With DFT-LDA, we obtain for PdIn2 (I4/mcm, #140) a volume of 19 Å³/atom.
With r²SCAN+D3(BJ), we obtain for LuHAt2 (P6_3/mmc, #194) a volume of 27 Å³/atom.
With DFT-LDA, we obtain for MgYInSiO6 (R3, #146) a volume of 10 Å³/atom.
Calculations on ordered Al0.5Ga0.5N (P3m1, #156) (superlattice period 4 + 4) with r2SCAN meta-GGA yield a volume of 11 Å³/atom.
With r2SCAN meta-GGA, we obtain for Au2ZnSnS3Se (P1, #1) a volume of 24 Å³/atom.
With optB88-vdW, we obtain for CaS2O6 (R3) a volume of 16 Å³/atom.
With r²SCAN+SOC, we obtain for BaSr4N2S2 (C2/m) a volume of 26 Å³/atom.
With Stillinger-Weber (force field), we obtain for wurtzite GaN (under uniaxial strain of +1.2% in the [1-100] direction) a volume of 12 Å³/atom. In experiments on unstrained GaN (P63mc), the volume is 11.52 Å³/atom (diffraction).